Formula & Space group & Case & expt. & Theory & Remark & Result \\
\hline
ordered LiCuP₀.₂₅As₀.₇₅ & Amm2 & - & - & MS2 & - & electronic DOS in a window of about ±0.4 eV centered on the Fermi energy 0.319 states/eV per atom \\
N6 Nb4 Ta1 Zr1 & P3m1 & under biaxial strain of +1.5% in the (0001) plane & - & TPSS & - & electronic DOS in a window of about ±0.4 eV centered on the Fermi energy 0.259 states/eV per atom \\
C1 N1 Nb2 & Fd3̄m & - & - & PBEsol & - & electronic DOS in a window of about ±0.4 eV centered on the Fermi energy 0.368 states/eV per atom \\
spinel CuGa₂O₄ & Fd3̄m & - & - & PBEsol & - & electronic DOS in a window of about ±0.4 eV centered on the Fermi energy 0.467 states/eV per atom; spin polarization P close to the Fermi level -74.42 %; highest spin magnetic moment among all atomic sites 0.612 μB \\
Fe1 La4 Ru3 Si4 & I4̄2m & - & - & PBEsol & - & electronic DOS in a window of about ±0.4 eV centered on the Fermi energy 0.705 states/eV per atom; Voigt–Reuss–Hill shear modulus 41.63 GPa; E_VRH 105.6 GPa; C11 231.6 GPa; C12 32.73 GPa; C13 38.12 GPa \\
ordered Hf₁.₅Zr₀.₅Mo₀.₅W₀.₅N₃ & R3 & +2.4% biaxial (0001) strain at constant perpendicular cell length & - & r2SCAN & - & electronic DOS in a window of about ±0.4 eV centered on the Fermi energy 0.432 states/eV per atom; energy relative to the unstrained structure 23.36 meV/atom; average in-plane stress (tensile positive) 12.87 GPa \\
VTaNb2N4 & P3m1 & P3m1 order with 14% unlike pairs & - & r2SCAN & - & electronic DOS in a window of about ±0.4 eV centered on the Fermi energy 0.143 states/eV per atom; energy difference ΔE with respect to the P3m1 arrangement having 9% dissimilar-atom pairs 0.383 meV/atom \\
As4 Ba2 Fe2 O1 Ti2 & I4/mmm & sheared by +6.75% between the [001] and [110] axes & - & PBE & - & electronic DOS in a window of about ±0.4 eV centered on the Fermi energy 0.650 states/eV per atom \\
Mn3 Si1 W2 & P6₃/mmc & FM & - & PBEsol & - & electronic DOS in a window of about ±0.4 eV centered on the Fermi energy 1.076 states/eV per atom; spin polarization P close to the Fermi level 31.48 %; highest spin magnetic moment among all atomic sites 1.219 μB \\
ordered Hf₀.₅Zr₀.₅TaO₄ & Pm & - & - & SCAN & - & electronic DOS in a window of about ±0.4 eV centered on the Fermi energy 0.402 states/eV per atom \\
tetragonal ZnV₂O₄ & - & uniaxial [110] strain of +2.4% & unstrained ZnV2O4 (I41/amd): ordered moment = 0.65 μB (for V, 1.8 K, neutron powder diffraction) & LDA & - & electronic DOS in a window of about ±0.4 eV centered on the Fermi energy 0.695 states/eV per atom; highest spin magnetic moment among all atomic sites 1.458 μB \\
Fe1 S1 & R3̄m & using the MnS cell parameters & unstrained Fe1 S1 (hexagonal): ordered moment = 4 μB (for Fe, neutron diffraction) & PBE & - & electronic DOS in a window of about ±0.4 eV centered on the Fermi energy 1.220 states/eV per atom; highest spin magnetic moment among all atomic sites 3.116 μB \\
Si2 Ta1 Ti1 & Pm & - & - & PBE & - & electronic DOS in a window of about ±0.4 eV centered on the Fermi energy 0.537 states/eV per atom \\
ordered Ge₀.₅Si₃Sn₀.₅C₃ & R3m & uniaxial [112̄0] strain of +2% & - & GFN1-xTB (tight binding) & - & electronic DOS in a window of about ±0.4 eV centered on the Fermi energy 0.077 states/eV per atom \\
Fe1 Na1 O2 & R3̄m & AFM stacking of FM (112̄0) layers & - & LDA & doubtful & electronic DOS in a window of about ±0.4 eV centered on the Fermi energy 0.713 states/eV per atom \\
Mo2 O12 Re1 W1 & Imm2 & - & - & LDA & - & electronic DOS in a window of about ±0.4 eV centered on the Fermi energy 0.131 states/eV per atom \\
Cr2 N7 Ti5 & C2/m & C2/m ordering, 33% unlike pairs & - & r2SCAN & - & electronic DOS in a window of about ±0.4 eV centered on the Fermi energy 0.376 states/eV per atom; spin polarization P close to the Fermi level -8.34 %; highest spin magnetic moment among all atomic sites 2.480 μB \\
C3 Ge1 Si3 Sn1 & P3m1 & - & - & WC & - & electronic DOS in a window of about ±0.4 eV centered on the Fermi energy 0.153 states/eV per atom \\
Ni3 Ru1 Si8 & C2/m & under an applied pressure of 4.5 GPa & - & PBE & - & electronic DOS in a window of about ±0.4 eV centered on the Fermi energy 0.221 states/eV per atom \\
ordered Ta₀.₅Nb₀.₅C & Cm & - & - & r2SCAN & - & electronic DOS in a window of about ±0.4 eV centered on the Fermi energy 0.318 states/eV per atom \\
Hf1 Si8 Ti3 W3 Zr1 & Pmm2 & - & - & BLYP & - & electronic DOS in a window of about ±0.4 eV centered on the Fermi energy 0.558 states/eV per atom \\
Co7 Ge6 Zr4 & Im3̄m & uniaxial [001] strain of +3% & - & LDA & - & electronic DOS in a window of about ±0.4 eV centered on the Fermi energy 0.561 states/eV per atom \\
ordered Sn₀.₅Ge₂.₅C & P3m1 & - & - & r2SCAN & - & electronic DOS in a window of about ±0.4 eV centered on the Fermi energy 0.156 states/eV per atom \\
Ni4GeSi & Pmc21 & -2.4% biaxial strain in the (100) plane & - & r²SCAN+rVV10 & - & electronic DOS in a window of about ±0.4 eV centered on the Fermi energy 0.420 states/eV per atom \\
Co1 Si8 Ti3 & Pm3̄m & - & - & PBE & - & electronic DOS in a window of about ±0.4 eV centered on the Fermi energy 0.657 states/eV per atom \\
C6 Mo1 Nb3 Ta2 & P3m1 & - & - & PBEsol & - & electronic DOS in a window of about ±0.4 eV centered on the Fermi energy 0.375 states/eV per atom \\
Nb1 Si4 Ti1 & Pmma & - & - & r2SCAN & - & electronic DOS in a window of about ±0.4 eV centered on the Fermi energy 0.330 states/eV per atom \\
Hg4Sn2S5Te & P3m1 & at 2 GPa & - & r2SCAN & - & electronic DOS in a window of about ±0.4 eV centered on the Fermi energy 0.230 states/eV per atom \\
Al1 C4 Si1 Ti6 & P6̄m2 & under biaxial strain of +2% in the (0001) plane & - & PBE & doubtful: the average over energy may be far from the value at the Fermi level itself, and can even change the other way & electronic DOS in a window of about ±0.4 eV centered on the Fermi energy 0.318 states/eV per atom \\
Sn & Imma & - & - & LAK & - & electronic DOS in a window of about ±0.4 eV centered on the Fermi energy 0.454 states/eV per atom \\
Co1 Ni1 Si4 & R3̄m & under biaxial strain of -1.6% in the (0001) plane & - & r²SCAN+rVV10 & - & electronic DOS in a window of about ±0.4 eV centered on the Fermi energy 0.168 states/eV per atom \\
magnetite (Fe₃O₄) & Fd3̄m & - & ordered moment = 3.82 μB (for Fe, A site, polarized neutron diffraction) & PBE+U & - & electronic DOS in a window of about ±0.4 eV centered on the Fermi energy 0.482 states/eV per atom; highest spin magnetic moment among all atomic sites 3.985 μB \\